Simulation summary

formula  symmetry  system  functional  remark  result  expt.
rhombohedral Fe5Co4Ni  R-3m, #166  -  EAM (force field)  -  lowest optical phonon at the zone centre (negative if imaginary) 103.2 cm⁻¹  -
cubic elemental tin (Sn)  Pm-3m, #221  pressure: 1 GPa  PET-OMAD-S (machine-learned potential)  -  volume 27 Å³/atom  Sn (I41/amd) at ambient pressure: volume 27.06 Å³/atom (298 K, diffraction)
monoclinic ordered Hf0.25Ti0.75O2  Cm, #8  pressure: 5 GPa  GFN1-xTB (tight binding)  doubtful  hole mass (harmonic mean over directions) 2.894 m_e  -
rock-salt muriate of potash  -  -  HSE06  -  calculated band gap 6.5 eV  band gap 8.5 eV
monoclinic BaSr2Sn3O6  C2, #5  -3.6% biaxial (001) strain at constant perpendicular cell length  SCAN  -  calculated smallest direct gap 0.188 eV  -
α-GeTe  R3m  +2.4% uniaxial strain along [0001]  PET-MAD-S 1.6 (machine-learned potential)  without LO-TO splitting  top optical phonon 154 cm-1  unstrained GeTe (R3m): highest zone-centre phonon 123 cm⁻¹ (Raman)
cubic ordered Sn0.375Si0.625  P-43m, #215  -  PBE  doubtful: it includes the strain energy of another functional's geometry  energy of formation 0.2 eV/atom  -
monoclinic ScAlIn2N4  P2/m, #10  -  PBE  -  calculated smallest direct gap 1.209 eV  -
rhombohedral CoPt2NiSi2  R3m, #160  pressure: 6 GPa  r2SCAN  -  volume 14 Å³/atom  -
Ce3InO  Pm-3m  -  r²SCAN+rVV10  doubtful  volume 24 Å³/atom  -
cubic indium mononitride  -  -  LDA  -  shear modulus (Hill average) 55.30 GPa; Young's modulus (Hill average) 147.1 GPa; elastic constant C11 184.1 GPa; elastic constant C12 124.3 GPa; elastic constant C44 83.38 GPa; Poisson's ratio (Hill average) 0.330  -
tetragonal VWO5  I4mm, #107  pressure: 20 GPa  PBE  -  volume 14 Å³/atom  -
MnFe2CoPd2  P2/m  -  PBE  -  volume 13 Å³/atom  -
ScGaN2  P4/mmm  -  PBEsol  -  volume 10 Å³/atom  -
trigonal ordered In0.25Ga0.75Se  P3m1, #156  -  PBE+D3(BJ)  -  energy of formation -0.5 eV/atom  -
hexagonal ordered Ga0.25Sc0.75N  P-6m2, #187  -  LDA  -  calculated band gap 1.1 eV  -